According to r2SCAN+D3(BJ), PbH3BCl5NSi (P21/m) has a formation energy from the elements of -0.70 eV atom⁻¹.
At the mBJ level, CH₄N₂Te (Pnma, #62) shows an effective mass of electrons of 1.77 m_0.
At the DFT-r2SCAN level, CdAg₃ (P6₃/mmc, #194) shows a formation energy from the elements of -0.04 eV atom⁻¹.
According to AM05, CaIn₂SrCl₆ (R3, #146) has a formation energy from the elements of -1.87 eV atom⁻¹.
According to DFT-r2SCAN, BaAgBi (P6₃/mmc, #194) has a bulk modulus K of 38 GPa.
At the SCAN level, α-PbO2-type SnO₂ (Pbcn, #60) (-4.5% biaxial strain in the (100) plane, other dimensions held) shows a hole eff. mass (directional harmonic avg.) of 1.548 m_0, a median optical excitation energy of 10.84 eV, an elastic strain energy of 75.25 meV atom⁻¹ and an average in-plane stress (tensile positive) of -22.76 GPa.
At the HSE06+D3 level, C₁₈H₈N₄O₂ (C2/m, #12) (at 6 GPa) shows a calculated band gap E_g of 2.39 eV.
According to r2SCAN+D3(BJ), In3CuO (P4/mbm) has an average volume per atom of 18.9 Å³/atom.
According to DFT-r2SCAN, Hf₂TlC (P6₃/mmc, #194) has a formation energy from the elements of -0.77 eV atom⁻¹.
At the r2SCAN-L level, CaNiO₂ (P4/mmm, #123) (at 12 GPa) shows a calculated band gap E_g of 0.00 eV.
At the DFT-HSE06 level, AuRhGeS₄ (Imma, #74) (-2.25% biaxial strain in the (100) plane) shows a calculated band gap E_g of 1.29 eV.
Experimentally, C12H14N4O2 (P21/c) has a volume of 9.33 Å³/atom (288 K, diffraction). According to PET-OMat-S+D3(BJ) (machine-learned potential), C₁₂H₁₄N₄O₂ (P2₁/c, #14) has an average volume per atom of 9.0 Å³/atom.
At the evGW0@r2SCAN level, BaPbSc4O8 (F-43m) shows a calculated E_g^dir of 4.317 eV.
At the DFT-HSE06 level, Rb₂SrCdBi₂ (P4̄m2, #115) shows a density of 5.284 g/cc, an average nearest-neighbor distance of 3.455 Å, an a of 5.275 Å, a lattice parameter c of 8.912 Å and an average of the 4 shortest interatomic distances from the Bi site of 3.237 Å.
At the B3PW91 level, PdO₂F₂ (P1̄, #2) (+2.4% biaxial strain in the (100) plane) shows a calculated E_g^dir of 2.442 eV.
At the GAM level, LaYCu2O4 (P-3m1) shows a bulk modulus K of 99 GPa.
When FePt (P4/mmm) is measured, the ordered moment is 2.8 μB (for Fe, by neutron diffraction, on a bulk sample). At the PBEsol+SOC level, fct FePt (at 8 GPa) shows a DOS within ~0.2 eV of E_F of 0.658 states/eV per atom, a largest on-site spin moment of 2.756 Bohr magnetons and a maximum absolute m_orb over all atomic sites of 0.058 Bohr magnetons.
According to DFT-r2SCAN, MgIn₂SiSn₂ (Ibam, #72) has a formation energy from the elements of 0.15 eV atom⁻¹.
According to r2SCAN+SOC, ScCr₂Si₂ (I4/mmm, #139) (on the lattice of SmCr2Si2) (remark: doubtful) has a net spin moment of 0.51 μB/atom.
At the DFT-r2SCAN level, Ta₅W₃ (P4/mmm, #123) (-0.8% uniaxial strain along [001]) shows a ⟨ε_⊥⟩ of 0.290 %.
According to PBEsol+DMFT, BaScRhO₆ (P3̄1c, #163) has a calculated band gap E_g of 0.00 eV.
According to DFT-PBEsol, Ca2Au4Zn3Ga (P-4m2) (-3% uniaxial strain along [110]) (remark: doubtful) has a DOS within ~0.2 eV of E_F of 0.406 states/eV per atom.
At the DFT-HSE06 level, Pb₆MoW₃O₁₈ (R3, #146) shows a calculated band gap E_g of 3.79 eV.
At the DFT-r2SCAN level, Cd₂Ge₃O₈ (C2/m, #12) (+1.2% uniaxial strain along [100]) shows a longest center-to-vertex distance in the O coordination polyhedron of 2.021 Å and a ⟨ε_⊥⟩ of -0.342 %.
At the MACE-MPA-0 (machine-learned potential) level, LuInOSe₂ (P4/nmm, #129) shows a minimum optical phonon frequency ω_min at the Γ point (imaginary modes negative) of 24.98 cm⁻¹.
At the revTPSS level, cubic Ti₃Sb (-2.4% biaxial strain in the (001) plane, other dimensions held) shows a DOS within ~0.2 eV of E_F of 1.588 states/eV per atom.
At the MGGAC level, BaLa2Hg4 (Immm) (on the lattice of BaSr2Hg4) shows a calculated band gap E_g of 0.00 eV.
At the PET-MAD-S 1.6 (machine-learned potential) level, CSi2 (P3m1) shows a formation energy from the elements of 0.21 eV atom⁻¹.
At the DFT-r2SCAN level, Ti₂FeIr₂CuGa₂ (P4̄m2, #115) (P-4m2 order with 67% unlike pairs) (remark: doubtful) shows a degree of spin polarisation around E_F of 13.15 % and a largest on-site spin moment of 1.886 Bohr magnetons.
At the DFT-HSE06 level, Pt5Cu (P4/mmm) shows a second-order elastic constant C33 of 276.3 GPa, a second-order elastic constant C44 of 58.14 GPa, a polycrystalline Poisson's ratio ν (Hill average) of 0.407, a polycrystalline longitudinal elastic wave velocity v_l of 3.967 km/s, a transverse sound velocity v_t of the polycrystalline aggregate of 1.571 km/s and a θ_D^el of 216.8 K.
At the LDA+SOC level, KLaI4 (P4/mmm) shows a hole eff. mass (directional harmonic avg.) of 0.592 m_0, a G_VRH of 9.50 GPa, an isotropic Young's modulus in the Voigt–Reuss–Hill (VRH) scheme of 25.18 GPa, a second-order elastic constant C11 of 44.12 GPa and a second-order elastic constant C12 of 30.74 GPa.
At the vdW-DF-cx level, WMoS4 (Cm) shows an average volume per atom of 17.7 Å³/atom.